[DFT-PBE] intermetallic NiPt (P3m1, trigonal), spins ferromagnetic: net magnetic moment = 0.49 μB per atom [experiment: NiPt (disordered, Fm-3m): saturation moment per atom = 0.25 μB (disordered, vibrating sample magnetometer)]
[DFT-r2SCAN] RbHg₃CoF₉ (rubidium mercury cobalt fluoride) (P6̄c2, hexagonal): net magnetic moment = 0.23 μB per atom
[DFT-PBE] VSSe, sheet, +1% biaxial strain in its plane: net magnetic moment = 0.20 μB per atom
[DFT-PBE] Li2VF6 (P-3m1): net magnetic moment = 0.11 μB per atom
[PBE+U] Mg₂CrBiO₆ (magnesium chromium bismuth oxide) (Cmcm, orthorhombic): net magnetic moment = 0.10 μB per atom
[DFT-PBEsol] ZnFePBr, isolated sheet (remark: not the ground state): net magnetic moment = 0.71 μB per atom
[DFT-r2SCAN] Li₂CrO₂F (C2/m, monoclinic): net magnetic moment = 0.00 μB per atom
[PW91] Sr2HfRuO6 (C2/m): net magnetic moment = 0.20 μB per atom
[DFT-PBE] MnCo7 (P4/mmm), +1.2% biaxial strain in the (001) plane: net magnetic moment = 1.44 μB per atom
[DFT-PBE] Sb2RuFeO6 (C2/m): net magnetic moment = 0.50 μB per atom
[HSEsol] CaFe₂S₄ (calcium iron sulfide) (I4₁/amd, tetragonal): net magnetic moment = 0.00 μB per atom
[DFT-PBEsol] intermetallic FePtNi₆ (P4/mmm, tetragonal), -1.5% biaxial strain in the (001) plane: net magnetic moment = 0.82 μB per atom
[AM05] TaMnMoP₃ (tantalum manganese molybdenum phosphide) (R3, rhombohedral), on the lattice of TaWMoP3: net magnetic moment = 0.31 μB per atom
[DFT-PBEsol] Fe₃CoB₄ (iron cobalt boride) (Imm2, orthorhombic): net magnetic moment = 0.50 μB per atom
[PBE+D3(BJ)] NiBr₂ (nickel bromide) (R3̄m, rhombohedral): net magnetic moment = 0.67 μB per atom
[SCAN] Ca₃FeN₃ (calcium iron nitride) (P6₃/m, hexagonal): net magnetic moment = 0.00 μB per atom
[WC] awaruite (FeNi₃), +1.5% uniaxial strain along [001], other dimensions held: net magnetic moment = 1.18 μB per atom [experiment: unstrained FeNi3 (Pm-3m): saturation moment per atom = 1.183 μB (magnetic induction)]
[optB88-vdW] NaFeSn₂O₆ (sodium iron tin oxide) (C2/c, monoclinic) (remark: not the ground state): net magnetic moment = 0.50 μB per atom
[DFT-PBE] BaMn₂As₂ (barium manganese arsenide) (I4/mmm, tetragonal) (remark: not the ground state): net magnetic moment = 0.79 μB per atom
[DFT-PBEsol] W7Co (C2/m) (remark: not the ground state): net magnetic moment = 0.23 μB per atom
[PBE+U] CoO (cobalt(II) oxide) (R3m, rhombohedral), -3% biaxial strain in the (0001) plane, other dimensions held: net magnetic moment = 0.00 μB per atom
[DFT-PBE] Mg3CuCl8, sheet: net magnetic moment = 0.08 μB per atom
[DFT-PBE] Pb2FeNbO6 (P4/mmm), -1.2% biaxial strain in the (001) plane (remark: not the ground state): net magnetic moment = 0.40 μB per atom
[DFT-PBE] Fe6PtGe (P4/mmm), -0.8% uniaxial strain along [001]: net magnetic moment = 1.82 μB per atom
[DFT (LDA)] ordered VS₀.₅Se₀.₅Te (P3m1, trigonal): net magnetic moment = 0.27 μB per atom
[PBE+U] RbMnP3O9 (R3): net magnetic moment = 0.00 μB per atom
[PBE+U] ordered Cs₀.₅Na₁.₅VF₆ (P4̄m2, tetragonal): net magnetic moment = 0.11 μB per atom
[DFT-PBE] BaSrRuTiO₆ (P4/nmm, tetragonal): net magnetic moment = 0.10 μB per atom
[DFT-PBE] goethite (HFeO₂) (Pnma, orthorhombic), +1.5% uniaxial strain along [100]: net magnetic moment = 0.00 μB per atom
[DFT-r2SCAN] Ta₃Mn₃Sb₂ (tantalum manganese antimonide) (Pmm2, orthorhombic): net magnetic moment = 0.95 μB per atom
[DFT-PBE] Cr₃Ni₂₀B₆ (chromium nickel boride) (Fm3̄m, cubic): net magnetic moment = 0.12 μB per atom
[DFT (LDA)] AgCrHfS₄ (silver chromium hafnium sulfide) (P2/m, monoclinic) (remark: doubtful: the k-mesh, or the interpolation on it, may be too coarse): net magnetic moment = 0.42 μB per atom